intermetallic ScMg₂ in I4/mmm by DFT-r2SCAN → mean atomic volume 23.0 Å3/atom
intermetallic Nb₃PdAu in I4mm by DFT-r2SCAN → mean atomic volume 17.2 Å3/atom
rubidium potassium molybdenum fluoride Rb₂KMoF₆ in Fm3̄m by r2SCAN+U → mean atomic volume 18.7 Å3/atom [measured: volume 17.69 Å³/atom (diffraction)]
intermetallic Hf₂MnRh in Fm3̄m by DFT-r2SCAN → mean atomic volume 16.4 Å3/atom
intermetallic MgRh₂Zn₂ in C2/m by DFT-r2SCAN → mean atomic volume 14.3 Å3/atom
cesium terbium zinc sulfide CsTbZnS₃ in Cmcm by r2SCAN+rVV10 → mean atomic volume 26.8 Å3/atom
SmGa6 in P4/nbm by DFT-r2SCAN → mean atomic volume 19.3 Å3/atom
strontium cerium bismuth oxide Sr₂CeBiO₆ in P2₁/c by DFT-r2SCAN → mean atomic volume 15.8 Å3/atom